Computed values

Crystal	Space group	System	Functional	Result	experimental value
ordered Ta0.5Nb0.5W	#12	C2/m ordered phase, 67% dissimilar pairs	PBEsol	ρ_calc 16.15 g/cc; mean nearest-neighbour (NN) spacing 2.752 Å; lattice constant a 5.563 Å; cell length b 9.076 Å; cell parameter along the c axis 5.541 Å; conventional-cell β 109.4 deg	-
Cs4SnO4	C2/c	-	PBE	ρ_calc 4.785 g/cc; mean nearest-neighbour (NN) spacing 2.424 Å; lattice constant a 7.536 Å; cell length b 13.48 Å; cell parameter along the c axis 10.26 Å; conventional-cell β 107.8 deg	-
KSr2AsBr2	#187	-	PBEsol	ρ_calc 3.737 g/cc; mean nearest-neighbour (NN) spacing 3.171 Å; lattice constant a 4.395 Å; cell parameter along the c axis 11.93 Å; average Br-site bond length (6 nearest neighbors) 3.310 Å	-
orthorhombic copper germanium selenide	-	-	PBEsol	ρ_calc 5.674 g/cc; mean nearest-neighbour (NN) spacing 2.378 Å	density 5.65 g/cm³
zinc-blende GaAs	F-43m	-3% uniaxial strain along [001]	PBE	ρ_calc 5.064 g/cc; mean nearest-neighbour (NN) spacing 2.489 Å; minimum distance from Ga to its nearest neighbors 2.489 Å; maximum distance from Ga to its first-shell neighbors 2.489 Å; average transverse strain 0.965 %	unstrained GaAs (zincblende, F-43m): density 5.32 g/cm³ (300 K)
Hf2Nb3SiCN3	Imm2	-	PBEsol	ρ_calc 9.760 g/cc; mean nearest-neighbour (NN) spacing 2.226 Å; lattice constant a 3.175 Å; cell length b 4.613 Å; cell parameter along the c axis 16.68 Å; average Nb-site bond length (6 nearest neighbors) 2.311 Å	-
Fe3Sn	#221	-	PBE	ρ_calc 8.582 g/cc; mean nearest-neighbour (NN) spacing 2.695 Å; lattice constant a 3.812 Å; average Sn-site bond length (12 nearest neighbors) 2.695 Å	-
tetragonal strontium stannate	-	-	PBE	ρ_calc 6.183 g/cc; mean nearest-neighbour (NN) spacing 2.183 Å; lattice constant a 5.730 Å; cell parameter along the c axis 8.321 Å; shortest Sn–X distance (X any atom) 2.075 Å	SrSnO3 (perovskite, Pnma): density 6.434 g/cm³ (from unit-cell volume)
ZrTaC2	#166	-	PBEsol	ρ_calc 10.45 g/cc; mean nearest-neighbour (NN) spacing 2.254 Å; lattice constant a 3.210 Å; average Zr-site bond length (6 nearest neighbors) 2.317 Å	-
RbAu5	#191	-	PBEsol	ρ_calc 13.92 g/cc; mean nearest-neighbour (NN) spacing 2.864 Å; lattice constant a 5.770 Å; average Rb-site bond length (18 nearest neighbors) 3.535 Å	a = 5.76, c = 4.448 Å (diffraction)
HgBe3S4	#156	-	PBE	ρ_calc 4.333 g/cc; mean nearest-neighbour (NN) spacing 2.150 Å; lattice constant a 3.584 Å; cell parameter along the c axis 12.26 Å; average Be-site bond length (4 nearest neighbors) 2.157 Å	-
La2GaAlSe6	#123	-	PBEsol	ρ_calc 5.966 g/cc; mean nearest-neighbour (NN) spacing 2.641 Å; lattice constant a 4.896 Å; cell parameter along the c axis 9.849 Å; average Se-site bond length (2 nearest neighbors) 2.453 Å	-
BiAlPAs	#156	-	r2SCAN	ρ_calc 5.129 g/cc; mean nearest-neighbour (NN) spacing 2.547 Å; lattice constant a 3.997 Å; cell parameter along the c axis 24.00 Å; average Bi-site bond length (4 nearest neighbors) 2.881 Å	-
Pb3Si5	#8	-	PBEsol	ρ_calc 6.444 g/cc; mean nearest-neighbour (NN) spacing 2.521 Å; lattice constant a 16.06 Å; cell length b 3.815 Å; cell parameter along the c axis 6.426 Å; conventional-cell β 93.98 deg	-
ordered NiSe0.5Te0.5	#115	-	PBEsol	ρ_calc 6.750 g/cc; mean nearest-neighbour (NN) spacing 2.308 Å; lattice constant a 3.898 Å; cell parameter along the c axis 5.244 Å; average Ni-site bond length (4 nearest neighbors) 2.353 Å	-
Co2PtRh	#65	-	PBE	ρ_calc 13.15 g/cc; mean nearest-neighbour (NN) spacing 2.635 Å; lattice constant a 5.361 Å; cell length b 7.330 Å; cell parameter along the c axis 2.673 Å; average Rh-site bond length (12 nearest neighbors) 2.649 Å	-